- TbPd2Si (space group Pnma): DFT-r2SCAN permittivity at 633 nm (ε1) 1.9, permittivity at 633 nm (ε2) 23
- LaAgZn3 (space group P63/mmc): DFT-r2SCAN width of hyperbolic range 0.00 eV, mean interband ε2 from 800 to 2500 nm 47
- Mg2Al2Te5 (space group P-3m1): r²SCAN+rVV10 volume 29.9 Å³/atom
- Mg7Ga3 (space group C2/m): DFT-r2SCAN bulk modulus 47 GPa
- RuOCl2 (space group Immm): r²SCAN+rVV10 shear modulus 37.6 GPa, Young's modulus 91.8 GPa, Poisson ratio 0.22, density 4.30 g/cm³, hydrostatic bulk modulus 28.5 GPa, universal anisotropy index 8.6
- BaAg6O4 (space group Pnna): DFT-HSE06 calculated least direct gap 2.11 eV, calculated band gap with spin-orbit coupling 2.06 eV
- NaSn3SbTe5 (space group R3m): r²SCAN+rVV10 states at Fermi level with spin-orbit coupling 0.008 per eV per atom
- Ba3ScNp2O9 (space group Cm): r²SCAN+U nearest neighbours (Np–O) 2.08 Å, nearest neighbours (Sc–O) 2.08 Å, nearest neighbours (Ba–O) 2.81 Å
- Mg2SeS (space group I-42d): r²SCAN shifted to the HSE06 gap onset of direct absorption at 1 per μm 4.02 eV, calculated onset above band gap 0.06 eV, onset of direct absorption at 10 per μm 4.92 eV, direct absorption at 589 nm 0.00 per μm, efficiency of an ideal solar cell 0.5 μm thick by direct absorption 0.0 %
- tantalum pentoxide (space group Cm): DFT-HSE06 calculated least direct gap 4.76 eV, calculated band gap with spin-orbit coupling 4.63 eV, calculated least direct gap with spin-orbit coupling 4.71 eV [experiment: Ta2O5 (Amm2): band gap 4.0 eV (powder, diffuse reflectance); Ta2O5 (phase not stated): band gap 3.9 eV]
- LiSrInAs2 (space group C2/m): DFT-HSE06 calculated least direct gap 0.75 eV, calculated band gap with spin-orbit coupling 0.72 eV
- Tl4Bi3MnS8 (space group R-3m): r²SCAN+rVV10 volume 25.1 Å³/atom
- CeYbSi2O7 (space group C2): r²SCAN+U electrons per atom (filled shells, Yb 4f) 13.1, band centre from the Fermi level (filled shells, Yb 4f) -1.69 eV, electrons per atom (filled shells, Si 3p) 0.9, band centre from the Fermi level (filled shells, Si 3p) -6.15 eV, electrons per atom (filled shells, O 2p) 5.0, band centre from the Fermi level (filled shells, O 2p) -4.49 eV
- K3AgSn3Se8 (space group P4/nbm): r²SCAN+rVV10 energy above hull 1 meV/atom, cohesive energy 3.32 eV/atom, density 4.60 g/cm³, formation energy with spin-orbit coupling -0.792 eV/atom [experiment: density 4.592 g/cm³ (tetragonal, single crystal, calculated from X-ray cell)]
- Ni2P5O16 (space group P2/c): DFT-HSE06 calculated least direct gap 0.30 eV
- Fr5PuO6 (space group C2/m): r²SCAN+rVV10 shifted to the HSE06 gap onset of direct absorption at 1 per μm 3.47 eV, calculated onset above band gap 0.12 eV, onset of direct absorption at 10 per μm 3.62 eV, direct absorption at 589 nm 0.00 per μm, efficiency of an ideal solar cell 0.5 μm thick by direct absorption 1.4 %
- Zn3Ga2Al2 (space group P-1): DFT-r2SCAN (remark: metallic, and in good metals electrons carry most of the heat) bulk over shear modulus 4.17, longitudinal sound speed 4.17 km/s, transverse sound speed 1.78 km/s, mean sound speed 2.01 km/s, Debye temperature 233 K, minimum lattice thermal conductivity 0.65 W/(m K)
- Fe2Co2Pt3 (space group Cmmm): DFT-r2SCAN reflectance (450 nm) 62 %, reflectance (550 nm) 63 %, reflectance (633 nm) 63 %, reflectance (650 nm) 63 %
- MgFeRhIr (space group F-43m): DFT-r2SCAN absorption of a small sphere in water (400 to 700 nm) 11 μm²/μm³, absorption of a small sphere in water (700 to 1350 nm) 3.7 μm²/μm³
- Zr2Ir3Si (space group R-3m), 193Ir Mössbauer parameters: DFT-r2SCAN isomer shift against Ir metal (Ir) 0.62 mm/s
- Hf4In2CP (space group P-3m1): DFT-r2SCAN elastic constant (C11) 231 GPa, elastic constant (C12) 69.1 GPa, elastic constant (C13) 78.5 GPa, elastic constant (C33) 216 GPa, elastic constant (C44) 86.0 GPa, elastic constant (C14) 7.1 GPa
- antiferroelectric lead magnesium tungstate: DFT-HSE06 calculated band gap 3.46 eV
- YSc2SiC (space group P4/mmm): DFT-r2SCAN nearest neighbours (Sc–C) 2.23 Å, nearest neighbours (Y–C) 2.38 Å, nearest neighbours (Y–Si) 3.15 Å
- GdY2PdPt2In3 (space group Amm2): DFT-r2SCAN magnetic moment 0.00 μB/atom